Computed values

## Co1 Ni1 Si6 Ti1 (P3m1), at 7.5 GPa
PBE results
computed band gap: 0.00 eV

## C1 Mn3 Sn1 (Pm-3m), +2.4% biaxial strain in the (111) plane
MACE-MPA-0 (machine-learned potential) results
V/N: 12.8 Å3/atom

## Cd1 Mn1 Te2 (P3m1)
r²SCAN+rVV10 results
remark: not the ground state
computed band gap: 1.07 eV
measured: Cd1 Mn1 Te2 (alloy, F-43m): band gap 2.1 eV (293 K, optical absorption edge)

## WMo2 (P-3m1), +2.4% uniaxial strain along [0001], other dimensions held
LDA results
near-Fermi-level density of states (DOS, window half-width ≈ 0.2 eV): 0.546 states/eV per atom
⟨vF⟩: 7.675 10⁵ m/s

## LaBiFe2O6 (R32)
PBEsol results
mass density: 8.293 g/cm3
average distance from each atom to its closest neighbor: 2.027 angstrom
lattice constant a: 5.445 angstrom
c-axis length: 13.00 angstrom
mean distance d_avg of the 6 nearest atoms from the Fe site: 1.935 angstrom

## La2 O6 Ti1 Y1 (P3m1)
PBE results
mass density: 6.003 g/cm3
average distance from each atom to its closest neighbor: 2.276 angstrom
lattice constant a: 3.795 angstrom
c-axis length: 11.32 angstrom
mean distance d_avg of the 4 nearest atoms from the Ti site: 2.160 angstrom

## Pb3 Si2 Sn3 (P3m1), +1% uniaxial strain along [1-100]
MACE-MPA-0 (machine-learned potential) results
V/N: 33.7 Å3/atom

## Cl1 O3 Rb1 (R3m)
GW (G0W0 from PBE) results
remark: doubtful: the step to a band edge, which was taken from another method's bands, may not hold here
computed minimum direct band gap: 8.640 eV

## ordered Ga0.75Al0.25As (P3m1), +1.5% biaxial strain in the (0001) plane
GFN1-xTB (tight binding) results
elastic strain energy: 3.880 meV atom⁻¹
average in-plane normal stress (+ tensile, − compressive): 1.661 GPa

## Mg1 N4 Si2 Zn1 (P2_1)
PBEsol results
shortest Zn nearest-neighbour distance: 2.034 angstrom
largest Zn–ligand distance in the first coordination shell: 2.064 angstrom

## Hf4Zr4C3N5 (Cm)
PBEsol results
near-Fermi-level density of states (DOS, window half-width ≈ 0.4 eV): 0.261 states/eV per atom

## Cr1 Cs1 F10 Sc2 (Pmma)
PBE+U results
V/N: 15.0 Å3/atom